Compound, Space group, Case, Theory, Remark, Computed E_g^dir [eV], lab value
α-quartz GeO2(0001) surface, -, thickness t = 9.6 Å, PBE+D3(BJ), -, 3.518, "bulk GeO2 (hexagonal, quartz type, P3121): band gap = 6.6 eV"
orthorhombic GeSiO4(010) surface, Cmmm, thickness t = 12.3 Å, HSE06@PBE, -, 4.387, -
monoclinic BiSb5Se2Te7, Cm, "2D slab, layer count 1", rev-vdW-DF2, -, 0.924, -
orthorhombic Li2PdO2(010) surface, Immm, thickness t = 3.8 Å, HSE06@PBE, -, 3.178, -
zinc-blende AlP, F-43m, "(110) surface, 3.9 Å film", DFT-PBEsol, -, 2.344, bulk AlP (F-43m): smallest direct gap = 3.62 eV (experimental value from Madelung's handbook)
Mg2Si, Fm-3m, -, HSE06@PBE, -, 2.572, "smallest direct gap = 2.27 eV (antifluorite, E0 transition at k = 0, tentative assignment, electroreflectance)"
phenacite-type Ge3N4(0001) surface, -, thickness t = 7.8 Å, WC, -, 0.542, -
monoclinic MoWS4, Cm, "2D slab, layer count 1", SCAN, -, 1.892, "bulk Mo0.5W0.5S2 (alloy, P63/mmc): smallest direct gap = 1.86 eV (300 K, A exciton transition energy, exciton binding not added)"
corundum-type In2O3, -, -, DFT-HSE06, -, 2.770, In2O3 (Ia-3): band gap = 2.7 eV
matlockite-type PbFBr(100) surface, -, thickness t = 8.3 Å, DFT-PBEsol, -, 3.288, -
monoclinic Mo2S3Se, P2/m, "2D slab, 2-layer-thick film", HSE06@PBE, -, 1.964, -
HfSiO4, Cmmm, "(010) surface, 6.6 Å film", HSE06@PBE, -, 3.970, -
orthorhombic Ga2AlAs3, Imm2, -, revTPSS, -, 0.842, -
rhombohedral PbSiC2(11-20) surface, R3m, thickness t = 6.8 Å, HSE06@PBE, "doubtful: the step to a band edge, which was taken from another method's bands, may not hold here", 0.355, -
monoclinic HfZrSe4, P21/m, -, HSE06@PBE, -, 1.125, -
tetragonal SnGeO4(100) surface, I-4m2, thickness t = 3.9 Å, HSE06@PBE, -, 4.165, -
monoclinic ZrSnS2Se2, Pm, "2D slab, 3-layer-thick film", DFT-HSE06, doubtful: the gap is so narrow that the bands may be crossed or inverted, 0.864, -
cubic SrF2, Fm-3m, "(110) surface, 16.3 Å film", DFT-PBEsol, -, 5.609, -
Ga2TeSe, R3m, "sheet, 3 layers", HSE06@PBE, -, 1.234, "GaTe0.5Se0.5 (alloy, monoclinic, C2/m): band gap = 1.8 eV (nanostructure, photoluminescence)"
rhombohedral Al4P3As(11-20) surface, R3m, thickness t = 9.8 Å, HSE06+D3(BJ), -, 1.870, -
Hf3ZrS4Se4, P3m1, "sheet, 2 layers", HSE06@PBE, -, 1.442, -
wurtzite AlN(11-20) surface, P63mc, thickness t = 6.3 Å, DFT-PBE, -, 2.751, "bulk AlN (wurtzite, P63mc): band gap = 6.2 eV (300 K, direct)"
Si5C3Ge2, C2, -, DFT-HSE06, -, 1.195, -
sudovikovite (PtSe2), -, "2D slab, layer count 1", r2SCAN+D3(BJ), -, 1.799, -